First-principles data

cesium zinc tin selenide Cs₂ZnSn₃Se₈ (P2₁2₁2₁, No. 19)
functional: r²SCAN+rVV10
calculated VBM–CBM gap: 1.51 eV
lab value: band gap 2.12 eV (orthorhombic)

GdScS3 (Pnma), on the r2SCAN structure
functional: r²SCAN0
calculated minimum direct band gap: 3.86 eV
lab value: band gap 2.1 eV (optical band gap)

GdAg₂ intermetallic (I4/mmm, No. 139)
functional: DFT (PBE)
mean atomic volume: 22.4 Å³/atom
lab value: volume 21.84 Å³/atom (diffraction)

europium oxysulfate (C2/c, No. 15)
functional: r²SCAN0
formation energy: -2.63 eV/atom

red bronze KMo3O9 (C2/m)
functional: MS2
Mo spin moment: 0.00 μB

Eu3 S9 Sb4 (Pnma, No. 62)
functional: revPBE+D3
Eu spin moment: 6.70 μB

manganese niobium oxide Mn₄Nb₂O₉ (P3̄c1, No. 165)
functional: HSE06 hybrid DFT
mean atomic volume: 11.6 Å³/atom
lab value: volume 10.96 Å³/atom (diffraction)

B2 YMg (Pm3̄m, No. 221)
functional: revPBE
bulk modulus: 40 GPa
lab value: bulk modulus 42 GPa (Voigt average from measured stiffnesses)

cesium silver bismuth chloride double perovskite
functional: r2SCAN meta-GGA
mean atomic volume: 31.6 Å³/atom
lab value: volume 31.43 Å³/atom (293 K, diffraction)

half-Heusler MnNiSb (F4̄3m, No. 216)
functional: vdW-DF2
formation energy: -0.09 eV/atom

Ca1 Cu1 O7 P2 (P2₁/c, No. 14)
functional: DFT (PBEsol)
high-frequency dielectric constant: 3.64

rock-salt cerium nitride
functional: r²SCANh
formation energy: -1.73 eV/atom
lab value: formation enthalpy -326.4 kJ/mol (cubic, 298 K)

rutile iridium oxide
functional: optB86b-vdW
mean atomic volume: 10.7 Å³/atom
lab value: volume 10.68 Å³/atom (diffraction)

CsCu2I3 (Cmcm), on the r2SCAN+rVV10 structure
functional: PBEsol with ACBN0's U's
calculated VBM–CBM gap: 3.00 eV

hcp hafnium (P6₃/mmc, No. 194)
functional: r2SCAN meta-GGA
rigidity modulus μ of the isotropic aggregate: 62.2 GPa
effective isotropic Young modulus Y: 158 GPa
Poisson's ratio (polycrystalline average): 0.267
elastic stiffness c11: 196 GPa
elastic stiffness c12: 74.8 GPa
elastic stiffness c13: 67.5 GPa
lab value: shear modulus 54.2 GPa (hcp, 293 K), Young's modulus 138 GPa (hcp, 294 K), Poisson's ratio 0.289 (hcp), C11 181.1 GPa (single crystal, 298 K), C12 74.7 GPa (hcp, single crystal, 73 K, contains 4.1 mass% Zr), C13 66.1 GPa (α, hcp, single crystal, 298 K, adiabatic)

vulcanite CuTe (Pmmn)
functional: DFT-LDA
v_L: 2.81 km/s
v_T: 1.58 km/s
Debye temperature θ_D: 184 K